Fe4SrBaO8 (P-31m, No. 162) by rigid-ion Morse (force field) (remark: not the ground state; doubtful: it relaxed to a cell whose proportions differ from the given one's by over 8%) → mean atomic volume 14.2 Å^3/atom; vs experiment: volume 14.83 Å³/atom (diffraction)
carbon diselenide (Pbcn, No. 60), at 6 GPa by r²SCAN+D3(BJ) → mean atomic volume 21.2 Å^3/atom
Pt5Ni3 (R-3m) by BEEF-vdW → mean atomic volume 14.4 Å^3/atom
VSc4P5 (Immm, No. 71) by SevenNet-l3i5 (machine-learned potential) → mean atomic volume 18.0 Å^3/atom
CoAg2Ru2 (R3m, No. 160), spins parallel by DFT (PBEsol) → mean atomic volume 14.1 Å^3/atom
thortveitite-type indium disilicate by MS1 → mean atomic volume 12.1 Å^3/atom; vs experiment: volume 11.89 Å³/atom (300 K, diffraction)
molybdenum (I4/mmm, No. 139) by HSEsol → mean atomic volume 15.4 Å^3/atom; vs experiment: Mo (Im-3m): volume 15.57 Å³/atom (diffraction)
Mo3S2Te4 (P3m1), at 4.5 GPa by optPBE-vdW → mean atomic volume 22.2 Å^3/atom
Al4InNSb4 (I-4, No. 82), at 1 GPa by hybrid DFT (HSE06) → mean atomic volume 24.2 Å^3/atom
Ag2Rh3 (R-3m, No. 166) by DFT (r2SCAN) → mean atomic volume 15.0 Å^3/atom
Pt2CuAl4 (C2/m) by DFT (r2SCAN) → mean atomic volume 14.4 Å^3/atom
Y3PSb2 (P-3m1), -0.75% biaxial strain in the (0001) plane by DFT (r2SCAN) → mean atomic volume 27.1 Å^3/atom
ZrPd5Ga (P4/mmm) by hybrid DFT (HSE06) → mean atomic volume 16.1 Å^3/atom
AgZrGe2 (P4/nmm, No. 129) by DFT (r2SCAN) → mean atomic volume 18.1 Å^3/atom
AlScN2 (R-3m, No. 166) by PET-MAD-S 1.6 (machine-learned potential) → mean atomic volume 9.7 Å^3/atom
Mo3W4 (R-3m, No. 166), -2.4% biaxial strain in the (0001) plane by DFT (r2SCAN) → mean atomic volume 15.4 Å^3/atom